DFT results

Cr4AlN3 (space group P63/mmc) / TPSS / calculated band gap 0.00 eV
WTiV2O8 (space group C2/m), +4.5% uniaxial strain along [100], other dimensions held / PBE / calculated band gap 0.00 eV
BaSrHfTiO₆ (space group Pmmm), +2% (100) biaxial strain, out-of-plane dimension fixed / HSE03 / calculated band gap 3.54 eV
Pt2Pd3Ge2V3 (space group P3m1) / r2SCAN / calculated band gap 0.00 eV
TiCoCu2Al8 (space group P422) / PBEsol / calculated band gap 0.00 eV
rock-salt CsBr (space group Fm-3m) / LAK / calculated band gap 4.70 eV; vs observed: CsBr (Pm-3m): band gap 7.3 eV
Föppl-structure LiO, +1.6% [112̄0] uniaxial strain / GLLB-SC / calculated band gap 4.23 eV; vs observed: unstrained LiO (P63/mmc): optical gap 3.0 eV (powder, 295 K, UV/Vis diffuse reflectance)
TiMoSi₄ (space group Cmme) / PBE / calculated band gap 0.00 eV